Simulation summary

OsAsP [P2_12_12, no. 18], 2:2 superlattice; GGA-PBEsol (remark: doubtful); static dielectric constant: 31.6
h-ScN [P63/mmc]; revPBE; calculated band-gap energy: 0.47 eV [observed: ScN (Fm-3m): band gap 0.9 eV]
WO2, 2D slab, bilayer, one layer rotated by 180°, O directly above W; GGA-PBE; electron affinity (EA): 5.08 eV
TaNbCN [P-6m2], 4 + 4 superlattice; MS2; density of states within about 0.4 eV of the Fermi energy: 0.457 states/eV per atom
Bi2SeTe2, sheet, two layers, turned 180°, Te over Te; PBE+D3(BJ); bilayer binding energy: 0.229 J m⁻²
PbSnCs2Cl6 [P4/mmm, no. 123], 1:1 superlattice; GGA-PBEsol; conduction-band effective mass: 0.20 m_0
WSeTe, sheet, two layers, turned 180°, Te over Se; vdW-DF (remark: doubtful); electron affinity (EA): 4.79 eV
MoSe2, sheet, two layers, turned 180°, Se over Se; HSE06@PBE; electron affinity (EA): 3.54 eV
2H-WSe2 [P6_3/mmc, no. 194]; PET-OMat-S+D3(BJ) (machine-learned potential); mean atomic volume: 20.0 Å^3/atom [observed: volume 20.15 Å³/atom (diffraction)]
WNbSe4 [P-6m2, no. 187]; GFN1-xTB (tight binding); density of states within about 0.4 eV of the Fermi energy: 0.547 states/eV per atom
PdPtTe2S2 [Pm, no. 6]; PBE+D3(BJ); crystal density: 8.625 g/cm3; average nearest-neighbor distance ⟨dNN⟩: 2.529 Å; lattice constant a: 4.711 Å; lattice parameter b: 3.824 Å; length of lattice vector c: 6.634 Å; lattice angle β of the conventional cell: 90.54 degrees
ordered ZnS0.5Se0.5 [P3m1, no. 156]; LDA; mean atomic volume: 19.9 Å^3/atom
ordered TaSi0.5Ge0.5 [Pmm2, no. 25]; MACE-MPA-0 (machine-learned potential); mean atomic volume: 16.0 Å^3/atom
Al2SbAs [Pmc21], 1 + 1 superlattice; PBE+D3(BJ); heat of formation: -0.22 eV per atom
Al3Li [I4/mmm, no. 139]; r²SCAN; crystal density: 2.286 g/cm3; average nearest-neighbor distance ⟨dNN⟩: 2.822 Å; lattice constant a: 4.008 Å; length of lattice vector c: 7.949 Å; average distance from Al to its 12 nearest neighbors: 2.826 Å
ordered Sn0.5Ge0.5C [P6_3mc, no. 186]; GGA-PBEsol; calculated band-gap energy: 1.19 eV
GaAlSc4N6 [P4/mmm, no. 123], 1:1 superlattice; GGA-PBE (remark: doubtful: it includes the strain energy of another functional's geometry); heat of formation: -1.41 eV per atom
ordered Rb0.5K0.5Cl [P4/mmm, no. 123], 2:2 superlattice; PET-OMAD-S (machine-learned potential); bulk modulus: 20 GPa [observed: Rb0.5K0.5Cl (alloy, rock salt, Fm-3m): bulk modulus 16.9 GPa (300 K, adiabatic, from single-crystal constants, resonance)]
RuZrPbSnO6 [R3m, no. 160], 1:1 superlattice; LDA; calculated band-gap energy: 0.00 eV
TaSe2, 2D slab, parallel-stacked bilayer, Se on top of Se; LDA; density of states within about 0.2 eV of the Fermi energy: 0.817 states/eV per atom
CoO2, 2D slab, double layer, interlayer rotation 180°, O–O eclipsed across the interface; r²SCAN+D3(BJ); density of states within about 0.2 eV of the Fermi energy: 0.649 states/eV per atom; electron spin polarization in an energy window around EF: -99.54 %; largest single-site spin moment (m_max): 0.720 Bohr magnetons; bilayer binding energy: 0.230 J m⁻²
Mo3Nb [P4/mmm, no. 123]; LDA; calculated band-gap energy: 0.00 eV
MnCuCdIn [P4mm]; GGA-PBEsol; crystal density: 8.833 g/cm3; average nearest-neighbor distance ⟨dNN⟩: 2.759 Å; lattice constant a: 3.032 Å; length of lattice vector c: 7.068 Å; average distance from In to its 12 nearest neighbors: 2.864 Å
MoN [P6_3/mmc, no. 194]; LDA (VWN); density of states within about 0.4 eV of the Fermi energy: 0.402 states/eV per atom